{"formula": "PtFe", "sg": "Pm-3m", "xc": "EAM (force field)", "remark": "not the ground state", "B_0 [GPa]": 246, "measured": "PtFe (L1_0 tetragonal, P4/mmm): bulk modulus = 231 GPa (300 K, high-pressure synchrotron powder XRD)"}
{"formula": "monoclinic ZrTa5N6", "sg": "C2/m, monoclinic", "xc": "MACE-MPA-0 (machine-learned potential)", "B_0 [GPa]": 286}
{"formula": "Mg3CdTe4", "sg": "P-43m", "xc": "LDA", "B_0 [GPa]": 41}
{"formula": "rhombohedral ScInO3", "sg": "R3c, rhombohedral", "xc": "SevenNet-l3i5 (machine-learned potential)", "B_0 [GPa]": 160}
{"formula": "Zn2SeTe", "sg": "P3m1", "xc": "LDA", "B_0 [GPa]": 61}
{"formula": "cinnabar-type HgSe", "xc": "LDA", "B_0 [GPa]": 44, "measured": "HgSe (zinc blende, F-43m): bulk modulus = 51.6 GPa (high-pressure elastic constant measurement)"}
{"formula": "Mg4V2O9", "sg": "P-3c1", "xc": "PET-MAD-S 1.6 (machine-learned potential)", "B_0 [GPa]": 161}
{"formula": "C15 ScNi2", "xc": "PBEsol", "B_0 [GPa]": 159}
{"formula": "B1 YN", "xc": "r2SCAN", "B_0 [GPa]": 170}
{"formula": "In2GaBi3", "sg": "Imm2", "xc": "PBEsol", "B_0 [GPa]": 38}
{"formula": "hexagonal SrHg2", "sg": "P6/mmm, hexagonal", "xc": "PBEsol", "B_0 [GPa]": 37}
{"formula": "cubic Pb2ZnReO6", "sg": "Fm-3m, cubic", "xc": "SevenNet-l3i5 (machine-learned potential)", "B_0 [GPa]": 130}